Computed values

formula & symmetry & case & experiment & method & remark & result \\
\hline
Hf$_{2}$V$_{3}$Mo$_{2}$ & C2/m & - & - & PBEsol+SOC & - & average DOS within approximately ±0.4 eV of the Fermi level 1.355 states/eV per atom \\
CoCuSn$_{4}$ (11-20) surface & R-3m & t$_{film}$ = 6.6 Å & - & LDA & - & average DOS within approximately ±0.2 eV of the Fermi level 0.771 states/eV per atom \\
MnAlB & C2/m & (010) surface, 5.8 Å film & - & r2SCAN & - & γ$_{surf}$ 2.08 J/m² \\
Ta3InB2 & P63/mmc & neutral In vacancy, 36-atom cell, from the pure elements & - & r2SCAN & - & defect formation enthalpy ΔH$_{f}$ 3.29 eV \\
ordered In$_{0.5}$Ga$_{0.5}$As$_{0.5}$Sb$_{0.5}$ & P4mm & - & - & HSE06 & - & average DOS within approximately ±0.2 eV of the Fermi level 0.314 states/eV per atom; mean carrier speed at the Fermi energy 9.159 10⁵ m/s \\
Ti$_{4}$ZnGa$_{11}$ & P4mm & - & - & SevenNet-l3i5 (machine-learned potential) & - & modulus of rigidity (Hill average) 25.39 GPa; VRH-averaged elastic modulus E 70.36 GPa; elastic stiffness constant C$_{11}$ 136.1 GPa; elastic stiffness constant C$_{12}$ 95.22 GPa; elastic stiffness constant C$_{13}$ 80.44 GPa; elastic stiffness constant C$_{33}$ 141.2 GPa \\
tetragonal yttrium disilicide & - & titanium at the yttrium position, substitution level 1/10 & - & AM05 & doubtful: it includes the strain energy of another functional's geometry & substitutional energy 1.80 eV \\
Sr2P & R-3m & (11-20) surface, 11.1 Å film & - & r2SCAN+rVV10 & - & γ$_{surf}$ 0.69 J/m² \\
Sn$_{2}$Zr$_{3}$Se$_{8}$ (110) surface & C2/m & t$_{film}$ = 20.0 Å & - & r2SCAN-L & doubtful: it includes the strain energy of another functional's geometry & γ$_{surf}$ 0.35 J/m² \\
LiCdInSe$_{3}$ (010) surface & Cm & t$_{film}$ = 10.5 Å & - & r2SCAN & - & γ$_{surf}$ 0.40 J/m² \\
silver arsenate & R3c & - & Ag3AsO4 (P-43n): volume 14.31 Å³/atom (diffraction) & MACE-MPA-0 (machine-learned potential) & - & volume per atom 15.4 Å³/atom \\
Hf2V3Pt & R-3m & Pd substituting for Pt, 1 in 4 & - & vdW-DF2 & doubtful: it includes the strain energy of another functional's geometry & substitutional energy 1.27 eV \\